(001)-oriented cubic CrN surface, 18.2 Å slab by PBEsol+SOC (remark: not the ground state) → net moment 1.3 μB per atom
(100)-oriented UNi$_2$P$_2$ surface (I4/mmm, no. 139), 3.7 Å slab by DFT-PBEsol → net moment 0.5 μB per atom
(110)-oriented CoCu$_3$Al surface (I4mm, no. 107), 7.5 Å slab by HISS (remark: doubtful: the result may owe much to the strain of another method's geometry) → net moment 0.4 μB per atom
(11$\bar{2}$0)-oriented Rh$_4$Co surface (R$\bar{3}$m, no. 166), 5.3 Å slab by DFT-PBEsol → net moment 0.5 μB per atom
CrWMn2Rh12 (I4/mmm) by DFT (r2SCAN) → net moment 0.5 μB per atom
CoTeBr (Pmmn, no. 59), isolated sheet, 2 monolayers by r²SCAN+rVV10 → net moment 0.0 μB per atom
La₂YMn₄Sn₄ (Immm) by DFT (r2SCAN) (remark: not the ground state) → net moment 1.5 μB per atom
MnSe2O5 (C2/c) by DFT (r2SCAN) → net moment 0.6 μB per atom
(101)-oriented Fe$_5$Ir surface (P4/mmm, no. 123), 10.7 Å slab by optB88-vdW → net moment 2.4 μB per atom
(110)-oriented Mn$_2$FePtNi$_2$ surface (P4mm, no. 99), 7.7 Å slab by hybrid DFT (HSE06) (remark: doubtful: the run may have ended in a false, metastable or unconverged electronic or spin state) → net moment 2.3 μB per atom
(10$\bar{1}$0)-oriented NiRhF$_6$ surface (R$\bar{3}$, no. 148), 4.3 Å slab by r²SCAN+rVV10 → net moment 0.4 μB per atom
inverse Heusler Fe$_2$CoSi (F$\bar{4}$3m, no. 216) by PBEsol+SOC → net moment 1.2 μB per atom [experimental value: saturation moment per atom = 1.3 μB (polycrystal, 1.8 K, SQUID magnetometry)]
(010)-oriented Ga$_2$V$_2$O$_7$ surface (C2/m, no. 12), 12.8 Å slab by r²SCAN+rVV10 → net moment 0.2 μB per atom
MnZn (Pm-3m) by DFT (LDA) → net moment 1.4 μB per atom
(11$\bar{2}$0)-oriented RbCrSe$_2$ surface (R$\bar{3}$m, no. 166), 7.6 Å slab by hybrid DFT (HSE06) → net moment 0.8 μB per atom
V2O3 (R-3), (11-20) surface, 7.2 Å film by DFT-PBEsol → net moment 0.3 μB per atom